Calculated properties

According to DFT-r2SCAN, IrGe2 (C2/m) has a near-Fermi-level density of states (DOS, window half-width ≈ 0.2 eV) of 0.305 states/eV per atom.
According to HSE06+BSE, NaLiCa2I6 (No. 146) has an electron–hole binding energy of the lowest direct excitonic state of 0.569 eV and a refractive index at 589 nm including excitonic effects of 2.136.
Experiment gives BaFe4O7 (P63/m) a volume of 13.27 Å³/atom (diffraction). According to DFT-HSE06, BaFe4O7 (No. 176) (remark: not the ground state) has an average volume per atom of 13.4 Å³/atom.
At the vdW-DF-cx level, Mo2CrN (No. 194) shows a calculated band gap of 0.00 eV.
At the DFT-r2SCAN level, chalcopyrite copper aluminium diselenide (No. 122) (uniaxial ε_[001] = +1%, ε_⊥ = 0) shows a harmonic mean of the directional hole effective masses of 0.492 mₑ, an E_strain of 0.605 meV per atom and an applied uniaxial stress (σ > 0 for tension) of 0.994 GPa.
At the PET-OMat-S (machine-learned potential) level, Mg6TeSe5 (No. 12) shows a modulus of rigidity (Hill average) of 37.84 GPa, a Hill-averaged Young's modulus of 92.65 GPa, a Poisson's ratio ν_H in the Hill approximation of 0.224, a polycrystalline longitudinal sound velocity of 5.016 km s⁻¹, a polycrystalline shear wave velocity of 2.991 km s⁻¹ and a Debye temperature from elastic constants of 352.5 K.
According to TASK, C2H18HgN2O12S2 (No. 2) (pressurized to 1 GPa) has a harmonic mean of the directional hole effective masses of 3.358 mₑ.
At the DFT-r2SCAN level, PbSi6CGe6 (No. 8) (under biaxial strain of +1% in the (001) plane, other dimensions fixed) shows a mean NN distance of 2.299 Å, a minimum distance from Si to its nearest neighbors of 1.942 Å and a longest Si bond length in the first coordination shell of 2.452 Å.
According to DFT-r2SCAN, Ag2CuIn2 (No. 12) (+3% equibiaxial strain in (010)) has an a of 11.23 Å, a b of 2.946 Å, a c of 7.462 Å, a ρ_calc of 8.750 g/cc, a mean NN distance of 2.720 Å and a minimum distance from Cu to its nearest neighbors of 2.700 Å.
According to DFT-PBEsol, Cr5Ir (No. 123) (pressurized to 8 GPa) has an average volume per atom of 11.4 Å³/atom.
At the DFT-PBEsol level, Hf2ZrVO8 (No. 111) shows an enthalpy of formation of -3.20 eV/atom.
According to rev-vdW-DF2, K2Li2HfTe4 (No. 12) (remark: doubtful: it includes the strain energy of another functional's geometry) has an enthalpy of formation of -1.02 eV/atom.
According to DFT (LDA), 1T-niobium diselenide (+1.2% axial strain in the [11-20] direction) has a near-Fermi-level density of states (DOS, window half-width ≈ 0.2 eV) of 0.550 states/eV per atom, a mean magnitude of the group velocity on the Fermi surface of 5.067 10⁵ m/s, an E_strain of 1.306 meV per atom and an applied uniaxial stress (σ > 0 for tension) of 1.641 GPa.
At the DFT-HSE06 level, PtPd2Au (No. 123) (+1% equibiaxial strain in (001)) shows a near-Fermi-level density of states (DOS, window half-width ≈ 0.2 eV) of 0.946 states/eV per atom, a mean magnitude of the group velocity on the Fermi surface of 3.890 10⁵ m/s and a ⟨σ_∥⟩ (tension positive) of 1.341 GPa.
At the MACE-MPA-0 (machine-learned potential) level, Hf2MoPb (No. 123) shows an elastic stiffness constant C44 of 45.56 GPa, a Poisson's ratio ν_H in the Hill approximation of 0.355, a polycrystalline longitudinal sound velocity of 3.349 km s⁻¹, a polycrystalline shear wave velocity of 1.586 km s⁻¹ and a Debye temperature from elastic constants of 193.5 K.
According to DFT-PBEsol, Rh4Co4Hg4Al3Ga (No. 215) (pressurized to 1.5 GPa) has an average volume per atom of 14.1 Å³/atom.
According to AM05, Zr3ScS4 (No. 221) has a near-Fermi-level density of states (DOS, window half-width ≈ 0.4 eV) of 0.641 states/eV per atom.
According to PBEsol+DMFT, corundum-type V2O3 (R-3c) (-0.5% biaxial strain in the (11-20) plane) has a maximum long-time d-shell magnetic moment in the paramagnetic phase of 1.638 μB, a largest equal-time local magnetic moment of any d shell of 2.065 μB and a mass enhancement m*/m of 4.913.
At the DFT-PBEsol level, Sn4AsP3 (Pm-3m) shows a ρ_calc of 6.189 g/cc, a mean NN distance of 2.783 Å, an a of 5.566 Å and an average distance from the Sn site to its 6 nearest neighbors of 2.783 Å.
At the DFT-HSE06 level, Au3PdIn2 (No. 156) (remark: doubtful: it includes the strain energy of another functional's geometry) shows an enthalpy of formation of -0.16 eV/atom.
At the optB88-vdW level, CrV2WN4 (No. 187) (-1.5% axial strain in the [0001] direction) shows a calculated band gap of 0.00 eV.
According to PET-OMat-S (machine-learned potential), NbV2P (Cmcm) has a bulk modulus B_0 of 193 GPa.
According to vdW-DF-cx, Cs2CaPbBr6 (Fm-3m) has a harmonic mean of the directional hole effective masses of 1.198 mₑ.
According to DFT-PBEsol, La2RhPdB2N2 (No. 115) (remark: doubtful: it relaxed to a cell whose proportions differ from the given one's by over 8%) has an average volume per atom of 13.8 Å³/atom.